DFT results

15R-SiC, B at the C position (site 2 of 5), 1 out of 20 by GGA-PBEsol => substitution energy 2.08 eV
(11-20)-oriented BeSiP2 surface (R3m), film 9.0 angstroms in thickness by r2SCAN+D3(BJ) => electron affinity 5.27 eV
CuTi2S4 (I41/amd), Pt substituting for Ti, 1 in 8 by GGA-PBEsol => lattice constant a 6.972 Å, lattice constant c 9.897 Å, mean distance from the doped site to its 6 nearest neighbours 2.394 Å, change in volume per atom -0.086 %
AlB2-type ZrB2 (P6/mmm), neutral vacancy on the Zr sublattice, 24-atom host supercell, Zr-rich regime by PET-OMat-S (machine-learned potential) => formation energy 5.25 eV
Ge3Si3N8 (Imm2), Ga substituting for Ge (6-fold site), 1 in 6 by GGA-PBE => lattice constant a 5.706 Å, lattice constant b 5.690 Å, lattice constant c 8.076 Å, mean distance from the doped site to its 6 nearest neighbours 2.031 Å, change in volume per atom 0.460 %
Pt3CuAl4 (R3), Au at the Cu position, 1 out of 4 by PET-MAD-S 1.6 (machine-learned potential) => substitution energy -0.08 eV
(11-20)-oriented CsCd4As3 surface (R-3m), film 6.7 angstroms in thickness by r²SCAN => calculated smallest direct gap 0.293 eV
ordered WS1.5Se0.5 (Cm) by HSE => calculated smallest direct gap 2.122 eV
ThWB4 (Cmmm), La at the Th position, 1 out of 4 by r²SCAN => density of states within about 0.4 eV of the Fermi level 0.273 states/eV per atom
MoNbS2Se2 (P-6m2), P substituting for Se, 1 in 8 by PBE+D3(BJ) => lattice constant a 3.267 Å, lattice constant c 12.34 Å, mean distance from the doped site to its 3 nearest neighbours 2.425 Å, change in volume per atom -0.634 %
(110)-oriented zinc-blende GaP surface (F-43m), film 7.8 angstroms in thickness by GGA-PBEsol => calculated smallest direct gap 1.734 eV; vs observed: bulk GaP (F-43m): smallest direct gap 2.78 eV (E0 end point of the alloy series)
KBiO3 (R-3) by GGA-PBE => mean electron effective mass 0.48 m_e
Sn2SSe3 (Pm), sheet, 2 layers by PBE+D3(BJ) (remark: doubtful) => electron affinity 5.39 eV
(001)-oriented ZrSi2 surface (Cmcm), film 3.7 angstroms in thickness by r²SCAN => work function 4.15 eV; vs observed: ZrSi2 (Cmcm): work function 3.9 eV (approximate mid-value of reported values)
Al3InP2AsSb (Pmm2) by PET-OMat-S (machine-learned potential) => bulk modulus 63 GPa
(100)-oriented t-HfO2 surface, film 3.6 angstroms in thickness by LDA => electron affinity 2.66 eV; vs observed: HfO2 (phase not stated): electron affinity 2.5 eV
PdNiGe (P4/nmm) by GGA-PBE => lattice constant a 3.640 Å, lattice constant c 6.298 Å; vs observed: a = 3.595, c = 6.272 Å (PbFCl type, X-ray diffraction)
(10-11)-oriented R8 Si surface (R-3), H-passivated thin film, t = 15.1 Å by LAK => calculated band gap 0.68 eV; vs observed: bulk Si (cubic, Fd-3m): band gap 1.12 eV (298 K)
GaAl2P3 (C222), neutral vacancy on the Al sublattice (site 3 of 3), 24-atom supercell, elemental reference states by PET-OMAD-S (machine-learned potential) => formation energy 4.76 eV
fcc Co by GGA-PBEsol => volume 10.4 Å³/atom; vs observed: volume 11.13 Å³/atom (diffraction)
Si4C3Sn (P3m1) by PET-MAD-S 1.6 (machine-learned potential) => shear modulus (Hill average) 92.83 GPa, Young's modulus (Hill average) 229.8 GPa, elastic constant C11 251.9 GPa, elastic constant C12 87.92 GPa, elastic constant C13 70.89 GPa, elastic constant C33 362.8 GPa
(010)-oriented InGa2Al2As5 surface (Cm), film 6.2 angstroms in thickness by GGA-PBE => electron affinity 4.73 eV
(11-20)-oriented Na2PdC2 surface (P-3m1), film 8.9 angstroms in thickness by GGA-PBEsol => surface energy 0.44 J/m2
Fe3Ni2 (R-3m), (0001) surface, 8.1 Å film by r²SCAN => work function 3.66 eV
CsFe2As2 (I4/mmm) by GGA-PBE => net magnetic moment 0.33 μB/atom
HfV2H4 (I41/a) by LAK => calculated band gap 0.00 eV
(11-20)-oriented B2NP surface (R3m), film 7.3 angstroms in thickness by revPBE => calculated band gap 0.28 eV
(110)-oriented Heusler TiRu2Al surface, film 17.0 angstroms in thickness by GGA-PBEsol => mean distance to the nearest neighbour 2.566 Å, distance between the film's outermost nuclei 14.97 Å, shortest distance between two atoms 2.501 Å
Fe2PtNi9 (P4/mmm) by PET-OMat-S (machine-learned potential) => formation energy -0.08 eV/atom
1T-NiTe2, Mn at the Ni position, 1 out of 9 by MACE-MPA-0 (machine-learned potential) => substitution energy 0.24 eV
ordered Sn0.75Si0.25S2 (C2/m) by PBE+D3(BJ) => volume 21.3 Å³/atom
(110)-oriented chalcopyrite CuAlS2 surface, film 7.5 angstroms in thickness by PET-OMAD-S+D3(BJ) (machine-learned potential) => surface energy 0.90 J/m2